Na2BiInI6 in R3, #146; r2SCAN+rVV10; volume: 40.4 Å³ per atom
Sr4BiO(PO4)3 in P2_1/m, #11; r2SCAN meta-GGA; volume: 14.2 Å³ per atom
Pt3Ge4 in C2/m; r2SCAN meta-GGA; volume: 17.6 Å³ per atom
K3ClF2 in Immm, #71; r2SCAN+rVV10; volume: 23.2 Å³ per atom
Ba(ClO3)2 in Fdd2, #43; r2SCAN meta-GGA; volume: 17.0 Å³ per atom
LaYPdAg in F-43m, #216; r2SCAN meta-GGA; volume: 24.5 Å³ per atom
MnCo2Al3 in P4/mmm, #123; r2SCAN meta-GGA; volume: 12.0 Å³ per atom
Cu2Se in C2/m; r2SCAN+rVV10; volume: 16.3 Å³ per atom; vs measured: Cu2Se (F-43m): volume 16.60 Å³/atom (diffraction)
La15YIn4 in P4/mmm, #123; r2SCAN meta-GGA; volume: 33.6 Å³ per atom
Tl3ScU2Se6 in C2/m; r2SCAN+rVV10; volume: 28.6 Å³ per atom
Rb2PaUS6 in Fm-3m, #225; r2SCAN+rVV10; volume: 28.3 Å³ per atom
K5Zr2F13 in C2/m, #12; r2SCAN meta-GGA; volume: 16.9 Å³ per atom
Mo2FeNi3 in P6_3/mmc, #194; r2SCAN meta-GGA; volume: 12.3 Å³ per atom
CaGeSeO6 in P-31c, #163; r2SCAN meta-GGA; volume: 11.6 Å³ per atom
LiSrBrCl2 in P21/m; r2SCAN+rVV10; volume: 27.6 Å³ per atom
BaSc4S6 in Cmcm, #63; r2SCAN meta-GGA; volume: 20.9 Å³ per atom
LaHfPd4Al2 in P-6m2, #187; r2SCAN meta-GGA; volume: 18.7 Å³ per atom
Rb2EuI4 in Pbam, #55; r2SCAN+rVV10; volume: 46.4 Å³ per atom
CoMnB2O5 in P-1, #2; r2SCAN+U; volume: 10.1 Å³ per atom
Ba2ThHfO6 in I4/m; r2SCAN meta-GGA; volume: 16.4 Å³ per atom
KSrNpCl6 in P-31c, #163; r2SCAN+U; volume: 34.3 Å³ per atom
Cr19S30 in P-1, #2; r2SCAN meta-GGA; volume: 17.7 Å³ per atom
RbMgInBr4 in P2_1/m, #11; r2SCAN+rVV10; volume: 34.0 Å³ per atom
Tl3Nd2SmSe6 in C2/m, #12; r2SCAN+rVV10; volume: 30.1 Å³ per atom
C12H10O12Pb3 in C2/c, #15; r2SCAN+rVV10; volume: 10.3 Å³ per atom
FeCo2Pt5 in Pbam, #55; r2SCAN meta-GGA; volume: 14.1 Å³ per atom
Ag3Bi4O12 in Im-3, #204; r2SCAN meta-GGA; volume: 14.6 Å³ per atom
ScZr2Mn9 in C2, #5; r2SCAN meta-GGA; volume: 16.5 Å³ per atom
Cm2SBr4 in C2/c, #15; r2SCAN+rVV10; volume: 27.1 Å³ per atom
Li2AgLaI6 in R3, #146; r2SCAN+rVV10; volume: 34.4 Å³ per atom
C8H20Cu4N2O18P4 in P-1, #2; r2SCAN+rVV10; volume: 9.4 Å³ per atom
ordered Ba0.5Sr0.5In3 in Pmm2, #25; r2SCAN meta-GGA; volume: 30.4 Å³ per atom